compound  symmetry  case  theory  remark  result  measured
Zn₃SSe₂  I-4m2, no. 119  -  DFT-LDA  -  min. optical phonon freq. at Γ (imag. as negative) 65.25 cm⁻¹  -
TlMoOCl₄  C2, no. 5  -  r²SCAN+rVV10  -  minimum first-shell distance around O 1.689 Å; maximum distance from O to its first-shell neighbors 1.689 Å  -
Hf3InN  Pm-3m  -  PET-OMat-S (machine-learned potential)  -  formation energy -0.76 eV atom⁻¹  -
CuIr₃  P4/mmm, no. 123  -  DFT (PBEsol)  without LO-TO splitting  top zone-centre optical mode 240 cm⁻¹  -
PdSbAs  Pmn2₁, no. 31  -0.8% biaxial strain in the (001) plane  DFT (r2SCAN)  -  min. optical phonon freq. at Γ (imag. as negative) 84.24 cm⁻¹  -
Mo₂ZrTiSi₂  I4mm, no. 107  -  DFT (r2SCAN)  -  average volume per atom 16.4 Å³ per atom  -
ordered Mg₁.₅Zn₀.₅Ag  Cmmm, no. 65  -  DFT-LDA  -  average DOS within approximately ±0.2 eV of the Fermi level 0.284 states/eV per atom  -
SnInAgS₄  I-4, no. 82  -  DFT-LDA  -  average volume per atom 23.3 Å³ per atom  -
NaInS2  P3m1  -  DFT-LDA  -  average volume per atom 22.1 Å³ per atom  NaInS2 (R-3m): volume 20.76 Å³/atom (diffraction)
MgBa₄Se₅  R-3m, no. 166  -  PET-OMAD-S+D3(BJ) (machine-learned potential)  -  average volume per atom 30.6 Å³ per atom  -
In₃BP₄  P-4m2, no. 115  -  DFT (PBEsol)  -  VRH shear modulus G 36.82 GPa; E_VRH 95.64 GPa; elastic tensor component C11 128.0 GPa; elastic tensor component C12 40.33 GPa; elastic tensor component C13 62.01 GPa  -
Zn₃CuCa₂  R-3m, no. 166  -  vdW-DF-C09  -  formation energy -0.25 eV atom⁻¹  -
Ni₂Ta₅  I4/mmm, no. 139  -  HISS  -  average volume per atom 15.9 Å³ per atom  -
GaLaMgCa  F-43m, no. 216  -  DFT (r2SCAN)  -  average DOS within approximately ±0.2 eV of the Fermi level 0.490 states/eV per atom; average Fermi velocity 4.070 10⁵ m/s; isotropically averaged Drude plasma energy 3.010 eV; bulk resistivity × MFP, directional mean 28.44 10⁻¹⁶ Ω m²  -
Sn₄Cu₂In  R-3m, no. 166  -  DFT (PBEsol)  -  average volume per atom 22.5 Å³ per atom  -
LaNi2P2  I4/mmm  -1% biaxial strain in the (001) plane  DFT-LDA  -  average DOS within approximately ±0.2 eV of the Fermi level 0.390 states/eV per atom; E(ε) − E(0) 2.535 meV per atom; avg. in-plane stress (+ = tension) -2.161 GPa  -
VSn2S2Se4  P3m1  -  DFT (PBEsol)  -  magnetic moment per atom 0.12 μB/atom  -
TiTe₃  P4/mmm, no. 123  -  DFT (r2SCAN)  without LO-TO splitting  top zone-centre optical mode 167 cm⁻¹  -
TlTeH  P-1, no. 2  -  hybrid DFT (HSE06)  -  calculated band gap 0.31 eV  -
AlCuSm₂  P4/mmm, no. 123  -  PET-OMat-S (machine-learned potential)  -  average volume per atom 23.6 Å³ per atom  -
InPtPd2  P4/mmm  -  DFT (PBEsol)  -  average DOS within approximately ±0.2 eV of the Fermi level 0.804 states/eV per atom; average Fermi velocity 3.625 10⁵ m/s; VRH shear modulus G 58.24 GPa; E_VRH 158.6 GPa; elastic tensor component C11 238.1 GPa; elastic tensor component C12 163.0 GPa  -
Al₂Ti  Cmmm, no. 65  -1% biaxial strain in the (100) plane  PBEsol+DMFT  -  calculated band gap 0.00 eV  -
HgZrTe₂  R-3m, no. 166  -  PET-OMAD-S (machine-learned potential)  without LO-TO splitting  top zone-centre optical mode 235 cm⁻¹  -
Ni₄CaO₈  R-3m, no. 166  +1.5% biaxial strain in the (0001) plane  DFT (r2SCAN)  -  ε_⊥ (normal to the (0001) plane) -1.004 %  -
InAl4SbAs4  Imm2  +0.5% biaxial strain in the (001) plane  DFT (r2SCAN)  -  min. optical phonon freq. at Γ (imag. as negative) 54.96 cm⁻¹; average electronic part of the relative permittivity 9.372; polarization-averaged long-wavelength refractive index 3.061  -
AlSc₂YN₄  R3m, no. 160  -  DFT (PBEsol)  without LO-TO splitting  top zone-centre optical mode 664 cm⁻¹  -
LaSrO₄  Cm, no. 8  -  DFT (r2SCAN)  -  calculated band gap 0.00 eV  -
In₂Sb  P6₃/mmc, no. 194  on the lattice of In2Bi  hybrid DFT (HSE06)  -  min. optical phonon freq. at Γ (imag. as negative) -32.62 cm⁻¹  -
Cd₂TaTi  P4/mmm, no. 123  -  DFT (PBEsol)  -  average volume per atom 18.0 Å³ per atom  -
Au₂Ti  I4/mmm, no. 139  +2.4% biaxial strain in the (100) plane  DFT (PBEsol)  -  magnetic moment per atom 0.12 μB/atom  -
ordered Sn₀.₃Si₀.₇  I-4m2, no. 119  +3% uniaxial strain along [110], other dimensions held  SevenNet-l3i5 (machine-learned potential)  without LO-TO splitting  top zone-centre optical mode 415 cm⁻¹  -
CrNb₆  C2/m, no. 12  +1% uniaxial strain along [100], other dimensions held  GFN1-xTB (tight binding)  -  E(ε) − E(0) 1.023 meV per atom; σ (uniaxial, tension positive) 1.609 GPa  -